{"compound": "EuB6 (europium hexaboride)", "space_group": "#221", "method": "optB86b-vdW", "elastic stiffness coefficient c33 [GPa]": 442, "elastic stiffness coefficient c44 [GPa]": 63.8, "elastic stiffness coefficient c66 [GPa]": 63.8, "experiment": "C44 = 60 GPa (single crystal, 200 K, ultrasonic)"}
{"compound": "Ba2V2Te2O11", "space_group": "P21/m", "method": "vdW-DF3-opt2", "volume per atom [Å³/atom]": 16.0, "experiment": "volume = 16.18 Å³/atom (293 K, diffraction)"}
{"compound": "spinel Sn3N4", "space_group": "Fd-3m", "method": "r2SCAN+D3", "modulus of elasticity in shear (isotropic) [GPa]": 108, "polycrystalline elastic modulus E [GPa]": 274, "ν (polycrystalline)": 0.263, "elastic stiffness coefficient c11 [GPa]": 288, "elastic stiffness coefficient c12 [GPa]": 145, "elastic stiffness coefficient c13 [GPa]": 145, "experiment": "shear modulus = 64 GPa (γ, spinel, nanoindentation)"}
{"compound": "zabuyelite (dilithium carbonate)", "space_group": "#15", "method": "DFT-HSE06", "static dielectric constant κ": 5.3, "experiment": "static permittivity = 4.9 (291 K, at 0.2 MHz)"}
{"compound": "cubic dimagnesium stannide", "method": "r2SCAN+rVV10", "cell length a [Å]": 6.741, "experiment": "a = 6.75 Å (antifluorite)"}
{"compound": "wolframite-type manganese tungsten oxide", "method": "revPBE", "E_form [eV per atom]": -1.85, "experiment": "formation enthalpy = -1305 kJ/mol, or -2.254 eV/atom (monoclinic, 298 K)"}
{"compound": "CsBiGeS4", "space_group": "#14", "system": "structure relaxed with r2SCAN+rVV10", "method": "DFT-HSE06", "calculated band-gap energy [eV]": 2.58, "experiment": "CsBiGeS4 (monoclinic): band gap = 2.28 eV"}
{"compound": "AgI", "space_group": "F-43m", "method": "revPBE+D3", "E_form [eV per atom]": -0.07, "experiment": "formation enthalpy = -14.91 kcal/mol (zinc blende (γ))"}
{"compound": "cubic barium zirconium oxide", "method": "HSE06+D3", "calculated band-gap energy [eV]": 4.78, "experiment": "band gap = 5.0 eV (perovskite, powder, optical spectroscopy)"}
{"compound": "full-Heusler Pd2MnSn", "method": "optB86b-vdW", "net magnetic moment μ [Bohr magnetons per atom]": 1.03, "experiment": "saturation moment per atom = 1.058 μB (saturation magnetisation)"}
{"compound": "wurtzite CdSe", "space_group": "P63mc", "method": "r2SCAN+rVV10", "E_form [eV per atom]": -0.73, "experiment": "formation enthalpy = -139 kJ/mol, or -0.7203 eV/atom (α, 298.15 K, from vapour pressure at 813-1013 K, Knudsen effusion)"}
{"compound": "Ce3Ga3Ge2O10S3", "space_group": "P-62c", "method": "DFT-r2SCAN", "local spin moment on Ce [Bohr magnetons]": 0.93}